According to DFT (LDA), the (100) surface plane of ordered Hf₀.₇₅Zr₀.₂₅N (Imm2) (6.2 Å thick film) has a mean density of states in a window of roughly ±0.2 eV centred on EF of 0.617 states/eV per atom.
At the DFT-r2SCAN level, Bi at the Se position in Pb₃S₂Se (I4/mmm) (1 out of 5) (remark: doubtful) shows a substitution energy E_sub of 2.6 eV.
At the SevenNet-l3i5 (machine-learned potential) level, neutral interstitial Ge in 4H-Ge (P6₃/mmc) (32-atom supercell, elemental reference states) shows a formation enthalpy of 1.9 eV.
According to PBE+D3(BJ), YCI (C2/m) has a cell parameter a of 7.191 Å, a length of lattice vector b of 3.850 Å and a lattice parameter c of 10.35 Å. As measured, it has a = 7.217, b = 3.881, c = 10.435 Å (layered monoclinic C2/m, 300 K, x-ray powder diffraction, on the paper's own axes).
According to rev-vdW-DF2, a 2D slab of NiIBr (R3m) (layer number N = 1) has a highest spin moment of any atom of 1.274 μ_B.
According to DFT (LDA), a neutral H interstitial in TlGaSe2 (P-6m2) (32-atom cell, from the pure elements) (remark: doubtful: it includes the strain energy of another functional's geometry) has a formation enthalpy of 0.7 eV.
At the DFT-PBEsol level, YSc3AlN5 (Cm) shows a volume per atom of 11 A^3/atom.
According to DFT-PBE, the (110) surface plane of IrO₂ (P4₂/mnm) (6.4 Å thick film) has a surface energy per unit area of 1.4 J m-2.
According to DFT-PBEsol, LiCoAs (P4/nmm) has a cell parameter a of 3.691 Å and a lattice parameter c of 6.067 Å.
According to HSE06@PBE, the (001) surface plane of ordered Si₀.₅Ge₀.₅ (C2/c) (13.9 Å layer with hydrogen surface passivation) has a calculated minimum direct band gap of 1.564 eV.
At the DFT-PBEsol level, Ti2CSn MAX phase (P63/mmc) (under +1.6% of biaxial strain in the (0001) plane (on the ordered crystal's own axes)) shows a cell parameter a of 3.190 Å and a lattice parameter c of 13.51 Å. Experimentally, unstrained Ti2CSn (211 MAX phase, hexagonal, P63/mmc) has a = 3.164, c = 13.69 Å (powder, 300 K, synchrotron XRD).
According to DFT-HSE06, the (10-11) surface of trigonal Te (P3121) (9.5 Å film) has a calculated minimum direct band gap of 0.367 eV. Experiment gives bulk Te (P3221) a band gap of 0.33 eV.